Crystal; Symmetry; Case; Theory; Result; lab value
L10 FeNi; P4/mmm; -2.4% uniaxial strain along [001]; PBEsol+SOC; net magnetic moment μ 1.61 Bohr magnetons per atom; unstrained FeNi (alloy, Fm-3m): saturation moment per atom = 1.64 μB (magnetic induction)
BaPb2; P6/mmm, no. 191; -; r2SCAN; "theoretical density 7.723 g/cm^3; average nearest-neighbour interatomic distance 3.343 Å; a-axis length 5.295 Å; c 4.885 Å; average of the 3 shortest interatomic distances from the Pb site 3.057 Å"; -
Zn2LaBiO6; R-3, no. 148; -; PET-OMat-S (machine-learned potential); atomic volume 14.8 Å3/atom; -
C6H2Br2N2O; P212121, no. 19; at 1 GPa; HSE06+D3; calculated direct band gap 2.907 eV; -
BaLaAgSe3; P21/m, no. 11; -; PBEsol; atomic volume 29.1 Å3/atom; -
AlCuF6; R-3, no. 148; -; r2SCAN; net magnetic moment μ 0.25 Bohr magnetons per atom; -
anatase titanium(IV) oxide; -; under +1.5% shear between [001] and [110]; HSE06; "calculated direct band gap 4.022 eV; elastic strain energy 0.419 meV/atom; stress in shear 0.787 GPa"; unstrained TiO2 (anatase, I41/amd): smallest direct gap = 3.5 eV
RuCu2Al3; P-3m1, no. 164; -; PET-OMat-S (machine-learned potential); "arithmetic mean of the Voigt and Reuss shear moduli 48.63 GPa; Hill-averaged Young's modulus 131.1 GPa; c11 249.3 GPa; c12 110.7 GPa; c13 78.92 GPa; c33 257.3 GPa"; -